Computed values

In experiments on Ti (P63/mmc), the plasma energy is 2.52 eV (Drude fit by eye to infrared optical constants). Within DFT (PBEsol), hcp Ti is found to have a density of states N(E) averaged over approximately E<sub>F</sub> ± 0.2 eV of 1.066 states/eV per atom, an avg. Fermi velocity v<sub>F</sub> of 2.748 10⁵ m/s, an isotropically averaged Drude plasma energy of 3.927 eV, a basal-plane Drude plasma energy ħω_p of 3.898 eV, a Drude plasma frequency for light polarized along c of 3.983 eV and a bulk resistivity × MFP, directional mean of 11.42 10⁻¹⁶ Ω m².
Within DFT (PBEsol), hexagonal close-packed Re ((0001)-plane biaxial strain: -1.2%) is found to have a density of states N(E) averaged over approximately E<sub>F</sub> ± 0.2 eV of 0.743 states/eV per atom, an isotropically averaged Drude plasma energy of 8.000 eV, a basal-plane Drude plasma energy ħω_p of 7.357 eV, a Drude plasma frequency for light polarized along c of 9.151 eV, a bulk resistivity × MFP, directional mean of 5.709 10⁻¹⁶ Ω m² and a (ρλ)_ab of 6.753 10⁻¹⁶ Ω m².